SnZnCu2O4 (space group P4mm) (at 3 GPa) was studied in LDA, where its theoretical VBM–CBM gap equals 0.00 eV.
Within r²SCAN, SnC (space group R3m) is found to have a theoretical VBM–CBM gap of 1.04 eV.
Within r²SCAN, CrAgSe2 (space group R3m) is found to have a theoretical VBM–CBM gap of 0.56 eV. Experimentally, CrAgSe2 (R3m) has a band gap of 0.5 eV (ordered layered phase, single crystal, optical conductivity from reflectivity).
wurtzite CdSe was studied in HSE03, where its theoretical VBM–CBM gap equals 1.32 eV. When CdSe (P63mc) is measured, the band gap is 1.74 eV (300 K).
Within PBE+D3(BJ), ordered MoSe1.25Te0.75 (space group P3m1) (under biaxial strain of +1.2% in the (0001) plane) is found to have a theoretical VBM–CBM gap of 0.33 eV.
NaO4I (space group I41/a) (uniaxially strained by +1.2% along [110]) was studied in HSE06@PBE, where its theoretical VBM–CBM gap equals 3.97 eV.
Sn4Cu3Au (space group P-6m2) (sheared by +5.4% between the [1-100] and [0001] axes) was studied in PBE, where its theoretical VBM–CBM gap equals 0.00 eV.
Within PBEsol, ordered Ba0.5Sr0.5ZrO3 (space group P4/mmm) is found to have a theoretical VBM–CBM gap of 3.23 eV.
CuF2 (space group Pbca) was studied in r²SCAN+D3(BJ) (remark: doubtful), where its theoretical VBM–CBM gap equals 1.63 eV.
Within PBEsol, Mg3SSe2 (space group P-3m1) is found to have a theoretical VBM–CBM gap of 1.86 eV.
ordered Cd0.5Zn0.5S0.5Se0.5 (space group P3m1) was studied in PBEsol, where its theoretical VBM–CBM gap equals 0.59 eV. In the lab, Cd0.5Zn0.5S0.5Se0.5 (wurtzite, P63mc) shows a band gap of 2.43 eV (film, 300 K, optical transmission).
millerite (NiS) (space group R3m) ((0001) biaxial strain, ε∥ = +2%, ε⊥ = 0) was studied in PBEsol, where its theoretical VBM–CBM gap equals 0.00 eV. Measurements on unstrained NiS (hexagonal NiAs-type, low-temperature phase, P63/mmc) find a band gap of 0.15 eV (single crystal, optical reflectivity).
Within PBEsol, a two-dimensional crystal of Bi3SbTe6 is found to have a theoretical VBM–CBM gap of 0.82 eV.
NaH2OCl (space group Cmcm) was studied in HSE06, where its theoretical VBM–CBM gap equals 6.65 eV.
Within PBEsol, FeNa4O3 (space group Cc) is found to have a theoretical VBM–CBM gap of 0.43 eV.
Within PBEsol, a sheet of NbSSe (+1% biaxial strain in its plane) is found to have a theoretical VBM–CBM gap of 0.00 eV.
TiSrO3 (space group Pm-3m) (cell parameters taken from SrZrO3) was studied in PBEsol, where its theoretical VBM–CBM gap equals 1.49 eV. In experiments on unstrained TiSrO3 (Pm-3m), the band gap is 3.2 eV (powder, photoelectrochemical photocurrent spectrum).
tetragonal BaPbO3 (space group I4/mcm) was studied in r²SCAN (remark: doubtful: the gap is so narrow that the bands may be crossed or inverted), where its theoretical VBM–CBM gap equals 0.13 eV.
Within LDA, NiPdPtFe (space group Pmmm) (under biaxial strain of +0.75% in the (010) plane) is found to have a theoretical VBM–CBM gap of 0.00 eV.
Within HSEsol, HfGeO4 (space group P-4m2) is found to have a theoretical VBM–CBM gap of 2.32 eV.
BiCa4As (space group I4mm) (at 2 GPa) was studied in PBE, where its theoretical VBM–CBM gap equals 0.00 eV.
AlB3As4 (space group Pmm2) was studied in HSE06@PBE, where its theoretical VBM–CBM gap equals 1.17 eV.
Ni3Pt5 (space group Cmm2) ((100) biaxial strain, ε∥ = +2%, ε⊥ = 0) was studied in PBE, where its theoretical VBM–CBM gap equals 0.00 eV.
vacancy-ordered double perovskite Cs2PdBr6 (space group Fm-3m) was studied in HSEsol, where its theoretical VBM–CBM gap equals 1.54 eV. Experiment gives it a band gap of 1.6 eV.